Calculated properties

Formula & Space group & expt. & Method & Result \\
\hline
Ca2FeMoO6 & P21/c & volume 11.52 Å³/atom (diffraction) & r2SCAN meta-GGA & cell volume per atom 11 Å3/atom \\
rhombohedral NdBi$_3$O$_6$ & R3 & - & r²SCANh & optical dielectric constant 5.37; lowest zone-center optical phonon frequency 79 cm⁻¹; top of the phonon spectrum at Γ with the LO–TO correction applied 582 cm⁻¹ \\